When Pb3Zn3S2Se4 [P4mm, tetragonal] is calculated with DFT-r2SCAN, the mass density is 6.780 g/cm3, the average nearest-neighbour interatomic distance is 2.530 Å, the cell parameter a is 4.134 Å, the unit cell dimension c is 17.16 Å and the average Zn-site bond length (6 nearest neighbors) is 2.825 Å.
When ordered Sc0.8In0.2N [C2/m, monoclinic] is calculated with DFT-PBE, the mass density is 5.115 g/cm3, the average nearest-neighbour interatomic distance is 2.233 Å, the cell parameter a is 10.66 Å, the unit cell dimension b is 3.230 Å, the unit cell dimension c is 7.884 Å and the angle between the a and c axes of the conventional cell is 119.3 °.
We ran DFT-PBE on SnO2 [C2221, orthorhombic] and found that its mass density is 3.552 g/cm3, its average nearest-neighbour interatomic distance is 1.953 Å, its cell parameter a is 5.737 Å, its unit cell dimension b is 10.04 Å, its unit cell dimension c is 9.781 Å and its average Sn-site bond length (4 nearest neighbors) is 1.962 Å. In the lab, SnO2 (tetragonal, P42/mnm) shows a density of 6.85 g/cm³ (298 K).
We ran DFT-PBE on Cu [Fm-3m] and found that its mass density is 8.860 g/cm3, its average nearest-neighbour interatomic distance is 2.563 Å, its cell parameter a is 3.625 Å and its average Cu-site bond length (12 nearest neighbors) is 2.563 Å. In the lab, it shows a density of 8.9 g/cm³ (fcc) and a = 3.61 Å (fcc, 298 K).
We ran DFT-PBEsol on InBAl2N4 [Cm, monoclinic] and found that its mass density is 4.739 g/cm3, its average nearest-neighbour interatomic distance is 1.762 Å, its cell parameter a is 11.08 Å, its unit cell dimension b is 3.075 Å, its unit cell dimension c is 5.425 Å and its angle between the a and c axes of the conventional cell is 116.7 °.
We ran DFT-PBEsol on ordered Sc0.5Ga0.5N [Pna21, orthorhombic] and found that its mass density is 4.689 g/cm3, its average nearest-neighbour interatomic distance is 1.979 Å, its cell parameter a is 5.804 Å, its unit cell dimension b is 6.800 Å, its unit cell dimension c is 5.121 Å and its shortest Ga–X distance (X any atom) is 1.938 Å.
We ran DFT-PBEsol on alpha-Ti [P63/mmc] and found that its mass density is 4.753 g/cm3, its average nearest-neighbour interatomic distance is 2.840 Å, its cell parameter a is 2.902 Å, its unit cell dimension c is 4.586 Å and its average Ti-site bond length (12 nearest neighbors) is 2.871 Å. Measurements on it find a density of 4.506 g/cm³ (hcp, 298 K) and a = 2.951, c = 4.685 Å (hexagonal).
We ran DFT-PBEsol on Pb4C3Ge [Amm2, orthorhombic] and found that its mass density is 9.026 g/cm3, its average nearest-neighbour interatomic distance is 2.354 Å, its cell parameter a is 3.838 Å, its unit cell dimension b is 7.953 Å, its unit cell dimension c is 11.30 Å and its mean first-shell distance ⟨R⟩ for the Pb site is 2.356 Å.
When HgGa2S4 [Fmm2, orthorhombic] is calculated with DFT-r2SCAN, the mass density is 4.904 g/cm3 and the average nearest-neighbour interatomic distance is 2.335 Å. As measured, HgGa2S4 (defect chalcopyrite, I-4) has a density of 5 g/cm³.
We ran DFT-PBEsol on CaF2-type NiSi2 and found that its mass density is 4.873 g/cm3, its average nearest-neighbour interatomic distance is 2.334 Å, its cell parameter a is 5.390 Å and its average Ni-site bond length (8 nearest neighbors) is 2.334 Å. Experimentally, it has a density of 4.8 g/cm³ (cubic, calculated from X-ray lattice constants) and a = 5.395 Å (fluorite).
When SrFeO2 [P4/mmm] (spins alternating (110) planes) is calculated with DFT (LDA), the mass density is 5.947 g/cm3 and the average nearest-neighbour interatomic distance is 2.035 Å.
When D03 Fe3Ga is calculated with DFT-PBEsol, the mass density is 8.654 g/cm3, the average nearest-neighbour interatomic distance is 2.454 Å, the cell parameter a is 5.668 Å and the average Fe-site bond length (8 nearest neighbors) is 2.454 Å. As measured, it has a = 5.812 Å.
We ran DFT-PBE on BiRuLa2O6 [R3, rhombohedral] (under 7.5 GPa) and found that its mass density is 8.102 g/cm3, its average nearest-neighbour interatomic distance is 2.135 Å, its d_min(La–first shell) is 2.363 Å and its largest La–ligand distance in the first coordination shell is 2.590 Å.
We ran DFT-r2SCAN on SrAl2B2Se7 [R32, rhombohedral] and found that its mass density is 3.166 g/cm3, its average nearest-neighbour interatomic distance is 2.124 Å, its cell parameter a is 6.338 Å, its unit cell dimension c is 32.38 Å and its mean first-shell distance ⟨R⟩ for the Se site is 2.026 Å.
We ran DFT-PBEsol on Mg2OsH6 [Fm-3m, cubic] and found that its mass density is 5.625 g/cm3, its average nearest-neighbour interatomic distance is 1.838 Å, its cell parameter a is 6.613 Å and its average Mg-site bond length (12 nearest neighbors) is 2.338 Å. As measured, it has a = 6.683 Å (K2PtCl6 type, powder, X-ray and neutron diffraction).
We ran PBE+D3(BJ) on Ca2Sb2Te5 [P-3m1, trigonal] and found that its mass density is 5.639 g/cm3, its average nearest-neighbour interatomic distance is 3.069 Å, its cell parameter a is 4.345 Å, its unit cell dimension c is 17.32 Å and its average Ca-site bond length (6 nearest neighbors) is 3.126 Å.